Simulation summary

When TaVO₅ (Pmn2₁, No. 31) is calculated with RPBE (remark: doubtful: it includes the strain energy of another functional's geometry), the enthalpy of formation is -2.32 eV/atom.
When TaMoN2 (P-6m2) is calculated with MACE-MPA-0 (machine-learned potential), the enthalpy of formation is -0.64 eV/atom.
We ran MACE-MPA-0 (machine-learned potential) on RuRhAl₂ (P4/mmm, No. 123) and found that its enthalpy of formation is -0.93 eV/atom.
When Cd₂YCP (P4mm, No. 99) is calculated with r2SCAN+rVV10 (remark: doubtful: it includes the strain energy of another functional's geometry), the enthalpy of formation is -0.10 eV/atom.
We ran rSCAN on InCuO (Cmme) (remark: doubtful: it includes the strain energy of another functional's geometry) and found that its enthalpy of formation is -0.55 eV/atom.
We ran SevenNet-0 (machine-learned potential) on LaBiAl₂O₆ (P4/mmm, No. 123) and found that its enthalpy of formation is -2.69 eV/atom.
When OsSnTe (Pmn21) is calculated with PBE, the enthalpy of formation is 0.03 eV/atom.
We ran optB88-vdW on ordered MoS₀.₅Se₁.₅ (P-3m1, No. 164) and found that its enthalpy of formation is -0.75 eV/atom.
We ran r2SCAN on InBiO2 (P4mm) (remark: doubtful: it includes the strain energy of another functional's geometry) and found that its enthalpy of formation is -1.20 eV/atom.
When AlB2-type ScB₂ is calculated with r2SCAN (remark: doubtful: it includes the strain energy of another functional's geometry), the enthalpy of formation is -0.91 eV/atom. Experimentally, ScB2 (P6/mmm) has a formation enthalpy of -307 kJ/mol (298 K, solute-solvent drop calorimetry).
We ran SCAN on Cr3RuCN3 (P3m1) (remark: doubtful: it includes the strain energy of another functional's geometry) and found that its enthalpy of formation is -0.20 eV/atom.
We ran LDA on Be₂SbI (P3m1, No. 156) and found that its enthalpy of formation is 0.12 eV/atom.
When CuZnS₂ (P3m1, No. 156) is calculated with r2SCAN, the enthalpy of formation is -0.60 eV/atom.
When NbWS₃Se (P3m1, No. 156) is calculated with TPSS (remark: doubtful: it includes the strain energy of another functional's geometry), the enthalpy of formation is -0.82 eV/atom.
We ran PBE+D2 on Na₂CaNI (P4/mmm, No. 123) and found that its enthalpy of formation is -0.87 eV/atom.
We ran PBEsol on RuCuTi₂ (P4/mmm, No. 123) and found that its enthalpy of formation is -0.39 eV/atom.
When TiNbAlC (P-6m2, No. 187) is calculated with PET-MAD-S 1.6 (machine-learned potential), the enthalpy of formation is -0.75 eV/atom.
We ran PET-OMat-S (machine-learned potential) on Zr₃N₂ (R3m, No. 160) and found that its enthalpy of formation is -1.43 eV/atom.
We ran PET-OMAD-S (machine-learned potential) on TaC (P63mc) (started as P63mc (form 2)) and found that its enthalpy of formation is -0.06 eV/atom. Measurements on TaC (cubic, Fm-3m) find a formation enthalpy of -143.1 kJ/mol (298 K).
When RuCu₄ (R-3m, No. 166) is calculated with AM05 (remark: doubtful: it includes the strain energy of another functional's geometry), the enthalpy of formation is 0.14 eV/atom.
We ran PBEsol on InSb (P4/mmm, No. 123) and found that its enthalpy of formation is 0.07 eV/atom. Experimentally, InSb (F-43m) has a formation enthalpy of -7.44 kcal/mol (298 K).
When ZnAlGaSe4 (I-4) is calculated with PBEsol+D3 (remark: doubtful: it includes the strain energy of another functional's geometry), the enthalpy of formation is -0.71 eV/atom.
When PbSnAsF (Amm2, No. 38) is calculated with LDA, the enthalpy of formation is -0.64 eV/atom.
We ran revPBE on ZnSO₄ (F-43m, No. 216) (remark: doubtful: it includes the strain energy of another functional's geometry) and found that its enthalpy of formation is -1.18 eV/atom. Experiment gives ZnSO4 (Pnma) a formation enthalpy of -983 kJ/mol (powder, standard thermochemical table).